DFT (r2SCAN) gives tetragonal TiCoAuGa [I-4m2, tetragonal] (4 GPa) a lattice constant a of 3.985 Å, a lattice constant c of 7.146 Å, a density of 10.93 g/cm³, a mean distance to the nearest neighbour of 2.676 Å and a mean distance from the Au site to its 12 nearest neighbours of 2.723 Å. rev-vdW-DF2 gives MoSiGe [P3212] a lowest optical phonon at the zone centre (negative if imaginary) of 147.2 cm⁻¹. DFT-PBEsol predicts that tetragonal WRuPtNi [I-4m2, tetragonal] (remark: without LO-TO splitting) has a highest zone-center phonon of 221 cm⁻¹. MACE-MPA-0 (machine-learned potential) gives triclinic In4AlGaP4Sb2 [P1, triclinic] a volume of 27.2 Å³ per atom. GFN1-xTB (tight binding) predicts that tetragonal titanium(IV) sulfide [P42/mnm, tetragonal] (remark: doubtful: it relaxed to a cell whose proportions differ from the given one's by over 8%) has a calculated band gap of 0.19 eV. As measured, TiS2 (C6, P-3m1) has an optical gap of 0.7 eV (298 K, Ti1+xS2, x near 0). hybrid DFT (HSE06) predicts that Lu2Sc4Bi3Te3 [C2/m] has a volume of 27.0 Å³ per atom. PET-OMat-S (machine-learned potential) predicts that tetragonal Nb2Co [I4/mcm, tetragonal] (remark: without LO-TO splitting) has a highest zone-center phonon of 291 cm⁻¹. DFT-PBEsol gives tetragonal Cs2K2OAt2 [I4/mmm, tetragonal] (lattice parameters set to Cs2Rb2OAt2 values) (remark: doubtful) a mean electronic relative permittivity of 3.304 and a long-wavelength refractive index (mean over directions) of 1.818. DFT (r2SCAN) gives tetragonal YPdGa2Al4 [P4/mmm, tetragonal] a density of states within about 0.2 eV of the Fermi level of 0.175 states/eV per atom. vdW-DF2 predicts that Al2NP [R3m] has a formation energy of -0.90 eV per atom. r²SCAN+D3(BJ) gives CaZrSi2O7 [C2] a static dielectric constant of 10.8. DFT (r2SCAN) predicts that monoclinic ordered In0.75Ga0.25P0.25Sb0.75 [Pm, monoclinic] (shear strain of +4.5% between the [001] and [010] directions) has a mean distance to the nearest neighbour of 2.628 Å, a shortest distance from P to its first shell of neighbours of 2.450 Å and a longest distance from P to its first shell of neighbours of 2.686 Å. PET-OMat-S (machine-learned potential) gives orthorhombic CaLa2AuAl3Ge2 [Amm2, orthorhombic] a formation energy of -0.69 eV per atom. PET-OMAD-S (machine-learned potential) gives hexagonal La2AgCd3 [P-6m2, hexagonal] a shear modulus (Hill average) of 24.92 GPa, a Young's modulus (Hill average) of 64.87 GPa, a Poisson's ratio (Hill average) of 0.301, a longitudinal speed of sound in a polycrystal of 3.283 km/s, a transverse speed of sound in a polycrystal of 1.750 km/s and an elastic Debye temperature of 200.2 K. DFT-PBEsol predicts that Hg5MnSe2Te4 [P3m1] (remark: not the ground state) has a volume of 31.8 Å³ per atom. hybrid DFT (HSE06) predicts that tetragonal Ti2CO [I41/amd, tetragonal] (remark: without LO-TO splitting) has a highest zone-center phonon of 716 cm⁻¹. hybrid DFT (HSE06) predicts that M-yttrium tantalate (uniaxial strain ε = +1% along [100]) has a lattice constant a of 7.036 Å, a lattice constant b of 10.94 Å, a lattice constant c of 5.062 Å, a density of 7.535 g/cm³, a mean distance to the nearest neighbour of 1.958 Å and a shortest distance from O to its first shell of neighbours of 1.859 Å. As measured, YTaO4 (C2/c) has b = 10.922 Å (powder X-ray diffraction, on the paper's own axes). As measured, unstrained YTaO4 (phase not stated) has a density of 7.5 g/cm³ (Nb-activated phosphor). DFT (r2SCAN) gives monoclinic ordered Sc0.5In0.25Al0.25N [P2/m, monoclinic] a lattice constant a of 5.373 Å, a lattice constant b of 3.164 Å, a lattice constant c of 5.479 Å, a density of 5.445 g/cm³, a mean distance to the nearest neighbour of 2.183 Å and a β of the conventional cell of 109.6 °. DFT-PBEsol gives NaLi2AgI4 [I-42m] (-3% uniaxial strain along [110]) (remark: without LO-TO splitting) a highest zone-center phonon of 290 cm⁻¹. DFT-PBEsol gives rutile-type tungsten dioxide (-0.5% isotropic strain within the (100) plane) a density of states within about 0.2 eV of the Fermi level of 0.242 states/eV per atom, a Drude plasma energy (mean over directions) of 4.227 eV, a resistivity times mean free path, ρλ (mean over directions) of 16.29 10⁻¹⁶ Ω m², an energy relative to the unstrained cell of 0.629 meV/atom and a mean in-plane stress, positive in tension of -1.890 GPa. r²SCAN+rVV10 gives rhombohedral BiSbSeTe2 [R-3m, rhombohedral] a lowest optical phonon at the zone centre (negative if imaginary) of 15.50 cm⁻¹. DFT-PBEsol predicts that monoclinic Li2HgSiSe3Te [Cm, monoclinic] has a bulk modulus of 35 GPa. optB88-vdW gives AgIn2Sn [Cm] (remark: doubtful: it includes the strain energy of another functional's geometry) a formation energy of 0.12 eV per atom. PET-MAD-S 1.6+D3(BJ) (machine-learned potential) predicts that cubic ordered Al0.75In0.25Sb [P-43m, cubic] has a volume of 30.3 Å³ per atom.